Calculations on a (30-34)-oriented Ru surface (space group P6<sub>3</sub>/mmc) (unreconstructed, terrace ending in a close pair of planes, vicinal to (10-11), lowest-energy edge termination in PBEsol, whose least coordinated atom is Ru with 7 neighbours) with GGA-PBEsol (remark: not checked against measurements) yield an electron work function of 4.90 eV. As measured, Ru (hcp, P63/mmc) has a work function of 4.52 eV (photoelectric).

Calculations on a (101)-oriented Rh<sub>2</sub>Si surface (space group Pnma) (outer planes as cut: Rh/Si/Rh/Rh at depths of 0.0/0.2/0.6/1.4 Å, axes: 5.5 × 3.9 × 7.4 Å) with RPBE//rev-vdW-DF2 (remark: not checked against measurements) yield an electron work function of 4.26 eV.

With r²SCAN, we obtain for (111) cleavage through a layer of interstitial H in Rh (space group Fm-3m) (4.0 H per nm² or 1 per 4 primitive cells of the plane, neutral cell, cut between atomic planes 2.19 Å apart, with H on the relaxed surface after cleaving) an electron work function (of the face with H) of 5.20 eV.

Calculations on the (4 4 -1)-oriented surface of NiAl (space group Pm-3m) (unreconstructed, vicinal to (110), second lowest-energy edge termination in PBEsol at midway chemical potentials, whose least coordinated atom is Ni with 7 neighbours, with 0.5 fewer Al atoms per period than the crystal and its terraces would have) with RPBE on rescaled PBEsol geometries (remark: not checked against measurements) yield an electron work function of 4.54 eV.

Calculations on the (553) surface of NiSi2 (fluorite structure, unreconstructed, terrace ending in a whole Si-Ni-Si layer, vicinal to (111), lowest-energy edge termination in PBEsol at midway chemical potentials, whose least coordinated atom is Ni with 6 neighbours, stoichiometric) with LDA on rescaled PBEsol geometries (remark: not checked against measurements) yield an electron work function of 4.81 eV.

Calculations on a (10-11)-oriented VSi<sub>2</sub> surface (space group P6<sub>2</sub>22) (outer planes as cut: Si2/Si/VSi/V at depths of 0.0/0.6/1.1/1.7 Å) with r2SCAN+rVV10//rev-vdW-DF2 (remark: not checked against measurements) yield an electron work function of 5.10 eV. As measured, VSi2 (P6422) has a work function of 4.63 eV (photoemission in ultrahigh vacuum).

With RPBE//rev-vdW-DF2, we obtain for a (100)-oriented PdAl surface (space group P2<sub>1</sub>3) (outer planes as cut: AlPd/AlPd/Al/Pd at depths of 0.0/1.5/2.4/2.5 Å) (remark: not checked against measurements) an electron work function of 4.37 eV.

With rev-vdW-DF2, we obtain for the (010) surface of TiSi2 (space group Fddd) (outer planes as cut: Ti/Si/Si/Ti at depths of 0.0/0.7/1.4/2.1 Å, axes: 4.8 × 8.3 × 8.5 Å) (remark: not checked against measurements) an electron work function of 3.49 eV. Experiment gives TiSi2 (Fddd) a work function of 3.95 eV.

With rev-vdW-DF2, we obtain for a (111)-oriented HfSi surface (space group Pnma) (outer planes as cut: Si/Hf/Si/Si at depths of 0.0/0.1/0.8/1.2 Å, axes: 6.9 × 3.8 × 5.2 Å) (remark: not checked against measurements) an electron work function of 4.32 eV.

Calculations on a (210)-oriented Mo<sub>3</sub>Al surface (space group Pm-3n) (outer planes as cut: Mo/Al/Mo/AlMo4 at depths of 0.0/0.6/1.1/1.7 Å) with r2SCAN+rVV10//rev-vdW-DF2 (remark: not checked against measurements) yield an electron work function of 3.96 eV.

With RPBE//rev-vdW-DF2, we obtain for a (211)-oriented CuAl<sub>2</sub> surface (space group I4/mcm) (outer planes as cut: Al/Cu/Cu/Al at depths of 0.0/0.2/1.4/1.6 Å, axes: 6.0 × 6.0 × 4.9 Å) (remark: not checked against measurements; the surface reconstructs far from this termination) an electron work function of 4.33 eV.

Calculations on a (211)-oriented WSi<sub>2</sub> surface (space group I4/mmm) (outer planes as cut: Si/Si/W/Si at depths of 0.0/0.5/0.9/1.4 Å, axes: 3.2 × 3.2 × 7.9 Å) with r2SCAN+rVV10//rev-vdW-DF2 (remark: not checked against measurements) yield an electron work function of 5.19 eV. As measured, WSi2 (I4/mmm) has a work function of 4.7 eV (300 K).

With RPBE, we obtain for Co(0001) with Ge in a quarter of its top layer (remark: the added element's arrangement is assumed) an electron work function of 4.50 eV.

With r2SCAN+rVV10 on rescaled PBEsol geometries, we obtain for a (223)-oriented Ir surface (space group Fm-3m) (unreconstructed, vicinal to (111)) (remark: not checked against measurements) an electron work function of 5.47 eV. Experiment gives Ir (fcc (A1), Fm-3m) a work function of 5.4 eV.

Calculations on a (775)-oriented Pt surface (space group Fm-3m) (unreconstructed, vicinal to (111)) with r2SCAN+rVV10 on rescaled PBEsol geometries (remark: not checked against measurements; run without spin, though a magnetic state lies lower) yield an electron work function of 5.65 eV. Experimentally, Pt (Fm-3m) has a work function of 5.32 eV (effective work function).

With r2SCAN+rVV10//rev-vdW-DF2, we obtain for the (102) surface of PtSi (space group Pnma) (outer planes as cut: Si/Pt/Si2/Pt at depths of 0.0/0.1/0.4/0.7 Å, axes: 5.7 × 3.6 × 6.0 Å) (remark: not checked against measurements) an electron work function of 4.91 eV. Experimentally, PtSi (Pnma) has a work function of 4.97 eV.

With r2SCAN+rVV10//rev-vdW-DF2, we obtain for a (211)-oriented NbAl<sub>3</sub> surface (space group I4/mmm) (outer planes as cut: Al/Al/Al/Nb at depths of 0.0/0.4/0.8/1.3 Å, axes: 3.8 × 3.8 × 8.6 Å) (remark: not checked against measurements) an electron work function of 4.24 eV.

With RPBE on rescaled PBEsol geometries, we obtain for the (3 2 -1) surface of MoSi2 (C11b structure, unreconstructed, vicinal to (110), lowest-energy edge termination in PBEsol at midway chemical potentials, whose least coordinated atom is Si with 5 neighbours, stoichiometric) (remark: not checked against measurements) an electron work function of 4.18 eV.

Calculations on the (111) surface of RhSi (space group Pnma) (outer planes as cut: Si/Rh/Rh/Si at depths of 0.0/0.8/1.1/1.9 Å, axes: 5.6 × 3.1 × 6.4 Å) with optB88-vdW//rev-vdW-DF2 (remark: not checked against measurements; the surface reconstructs far from this termination) yield an electron work function of 4.97 eV.

With RPBE, we obtain for Cu(110) under 1.5% of biaxial compression an electron work function of 4.14 eV.

With optB88-vdW//rev-vdW-DF2, we obtain for a (100)-oriented RuAl surface (space group Pm-3m) (outer planes as cut: Ru/Al/Ru/Al at depths of 0.0/1.5/3.0/4.5 Å) (remark: not checked against measurements) an electron work function of 4.60 eV.

Calculations on a (001)-oriented IrSi surface (space group Pnma) (outer planes as cut: Ir/Si/Si/Ir at depths of 0.0/0.9/1.7/2.6 Å, axes: 5.6 × 3.3 × 6.3 Å) with RPBE//rev-vdW-DF2 (remark: not checked against measurements) yield an electron work function of 4.73 eV. Experiment gives IrSi (Pnma) a work function of 5.08 eV (photoemission in UHV).

Calculations on one layer of pseudomorphic Mo on Ta(110) with RPBE (remark: the added element's arrangement is assumed) yield an electron work function of 4.25 eV.

With r2SCAN+rVV10//rev-vdW-DF2, we obtain for a (221)-oriented PtAl<sub>2</sub> surface (space group Fm-3m) (outer planes as cut: Al2/Pt/Al2/Pt at depths of 0.0/0.5/1.0/1.5 Å) (remark: not checked against measurements; the surface reconstructs far from this termination) an electron work function of 4.21 eV.